DFT results

Within r²SCAN, MgB2C2 in Pnnm is found to have a shear modulus of 127 GPa and a Young's modulus of 296 GPa.
Within r²SCAN, BeSiP2 in Pna2_1 is found to have an electronic permittivity of 8.71, a lowest optical vibration at Γ of 138 cm⁻¹, a highest vibration at Γ, with the longitudinal shift of 609 cm⁻¹ and a mean frequency of the polar vibrations of 452 cm⁻¹.
Within r²SCAN, BeGa2GeN4 in I-42m is found to have a shear modulus of 129 GPa and a Young's modulus of 317 GPa.
Within r²SCAN+rVV10, rock-salt scandium antimonide is found to have a formation energy of -1.13 eV/atom. In the lab, it shows a formation enthalpy of -224 kJ/mol (298 K, direct synthesis calorimetry).
La4O4(SeO3)Se in P-1 was studied in HSE, where its theoretical band gap equals 3.80 eV.
ZnGa2ON2 in P3m1 (temperature: 300) was studied in r²SCAN+rVV10, where its lattice thermal conductivity in its best direction at 300 K by the Boltzmann equation in r2SCAN equals 68.16 W/(m K), its mean lattice thermal conductivity with one isotope of each element at 300 K by the Boltzmann equation in r2SCAN equals 62.20 W/(m K), its share of the heat-carrying phonons' scattering that is by four-phonon collisions at 300 K by the Boltzmann equation in r2SCAN equals 6.8 %, its free path beyond which half of the heat is carried at 300 K by the Boltzmann equation in r2SCAN equals 160.0 nm, its lattice thermal conductivity along a at 300 K by the Boltzmann equation in r2SCAN equals 68.16 W/(m K) and its lattice thermal conductivity along b at 300 K by the Boltzmann equation in r2SCAN equals 68.16 W/(m K).
Hf(SeO3)2 (hafnium selenite) in R-3 was studied in r²SCAN+rVV10, where its volume equals 15.9 Å³/atom.
LiBa3Zn2Si3 in P-62m was studied in r²SCAN+rVV10, where its bulk modulus equals 42 GPa.
KTlSe in P3m1 was studied in DD-r²SCANH with spin-orbit coupling, where its theoretical band gap equals 2.30 eV.
Within r²SCAN, Ba2La2Sc2HfRu2As2O8 in I4/mmm is found to have a density of 7.27 g/cm³, an energy above competing phases of 26 meV/atom, a cohesive energy of 6.46 eV/atom and a states at Fermi level of 0.23 per eV per atom.
HfTaC2 in R-3m was studied in Meep, on r²SCAN, where its contrast of the mask's dense lines equals 96.9 % and its mask's difference in best focus between two pitches equals 5.1 nm.
Within r²SCAN+rVV10, KGeSb in P6_3mc is found to have a bulk modulus of 31 GPa.
Cu3O in P4_2/nnm (temperature: 600, bands: hse06, doping: 21) was studied in r²SCAN's bands fitted to HSE06's (with spin-orbit coupling), where its band gap of the bands used, in HSE06 with spin-orbit coupling, negative for an overlap equals 0.95 eV.
Within r²SCAN with the coupling to phonons, Zr2Nb5Pb in P4/mmm is found to have a Sommerfeld coefficient γ in r2SCAN of 37.00 mJ/(mol K²).
Ba3CeSe7 in Imm2 was studied in AMSET without the carriers' screening of phonons (r²SCAN's bands fitted to HSE06's, with spin-orbit coupling), where its mobility of electrons at 600 K by AMSET equals 0.0 cm²/(V s), its peak power factor with electrons at 600 K by AMSET equals 0.4 μW/(cm K²), its Seebeck coefficient with 10¹⁹ electrons per cm³ at 600 K by AMSET equals -557 μV/K, its peak figure of merit with electrons at 600 K for an assumed lattice equals 0.02, its mobility of electrons at 600 K by AMSET along the second-best axis equals 0.0 cm²/(V s) and its rate at which polar phonons scatter electrons in the pure crystal at 600 K equals 1115.2 per ps.
Ta8InSn in R-3m was studied in r²SCAN, where its density equals 14.97 g/cm³, its energy above competing phases equals 133 meV/atom, its cohesive energy equals 6.86 eV/atom and its states at Fermi level equals 0.90 per eV per atom.